Computed values

With vdW-DF2, we obtain for TaPd₂Ni (P4/mmm) ((001) plane strained biaxially by -3.6%) a volume of 15 Å³ per atom. Calculations on Cu₂InGaTe₄ (I-4) ((110) plane strained biaxially by +1.5%) with HSE06 hybrid DFT yield a volume of 30 Å³ per atom. Calculations on SbGa₂NAs₂ (Imm2) with rMS-RPBEl yield a volume of 21 Å³ per atom. Calculations on LaRh₂Zn₃ (P6/mmm) with GGA-PBEsol yield a volume of 17 Å³ per atom. With r2SCAN+D3(BJ), we obtain for SnHfS₄ (R3m) a volume of 22 Å³ per atom. Calculations on In₂AlN₂As (P3m1) with r2SCAN meta-GGA yield a volume of 17 Å³ per atom. Calculations on silicon dichloride (Pnma) with rVV10 yield a volume of 27 Å³ per atom. In experiments on SiCl2 (C2/c), the volume is 30.35 Å³/atom (293 K, diffraction). With DFT-LDA, we obtain for LiVF₆ (Fm-3m) a volume of 13 Å³ per atom. With DFT-LDA, we obtain for ZrTiTe₄ (P2/m) a volume of 26 Å³ per atom. Calculations on InGa₂AlAs₄ (I-42m) with r2SCAN meta-GGA yield a volume of 24 Å³ per atom. Calculations on CoSi (Pnma) (+1% uniaxial strain along [010]) with HSE06 hybrid DFT yield a volume of 11 Å³ per atom. With SG4, we obtain for BaPt₂Cd₂ (I4/mmm) (external pressure of 3 GPa) a volume of 22 Å³ per atom. With optB88-vdW, we obtain for BaPtTlSn₂ (Imm2) a volume of 30 Å³ per atom. With r2SCAN meta-GGA, we obtain for CdMg3S2Te2 (Pm) (-0.75% biaxial strain in the (001) plane) a volume of 28 Å³ per atom. With r2SCAN meta-GGA, we obtain for Ca2LaNbO6 (R3) (+2% biaxial strain in the (0001) plane) a volume of 15 Å³ per atom. Calculations on AuSn2Bi3 (Cc) with GGA-PBEsol yield a volume of 37 Å³ per atom.